## potassium vanadium bromide K2VBr6 (Fm-3m), v(V)^0, 36-atom cell
r²SCAN results
remark: doubtful
D(E) averaged from about 0.4 eV below to about 0.4 eV above E_F: 0.628 states/eV per atom
spin polarization near E_F: 9.70 %
total magnetization of the cell: 5.171 μB

## HfPtAl intermetallic (P-62m)
HSE06 results
remark: doubtful: the cells may differ in a second way, such as a distortion that only some of them made, so their differences needn't come from the stated change
D(E) averaged from about 0.4 eV below to about 0.4 eV above E_F: 0.220 states/eV per atom

## Sr2Pt4Ga3Bi intermetallic (C222)
HSE06 results
D(E) averaged from about 0.4 eV below to about 0.4 eV above E_F: 0.355 states/eV per atom

## FeSn2 (Fmmm)
GGA-PBEsol results
D(E) averaged from about 0.4 eV below to about 0.4 eV above E_F: 0.541 states/eV per atom
highest spin magnetic moment among all atomic sites: 1.686 μB
experiment: FeSn2 (I4/mcm): ordered moment = 1.7 μB (for Fe, 5 K, magnetic structure in MAGNDATA)

## Sn3Ge7Si2 (C2)
LDA results
D(E) averaged from about 0.4 eV below to about 0.4 eV above E_F: 0.089 states/eV per atom

## VGa2 intermetallic (Fddd)
mBEEF results
D(E) averaged from about 0.4 eV below to about 0.4 eV above E_F: 0.675 states/eV per atom

## Ag3Al5 intermetallic (P2/m)
r²SCAN results
D(E) averaged from about 0.4 eV below to about 0.4 eV above E_F: 0.289 states/eV per atom

## iron silicide Fe13Si3 (Pm-3m)
SOGGA11 results
D(E) averaged from about 0.4 eV below to about 0.4 eV above E_F: 1.060 states/eV per atom
spin polarization near E_F: 28.31 %
highest spin magnetic moment among all atomic sites: 2.328 μB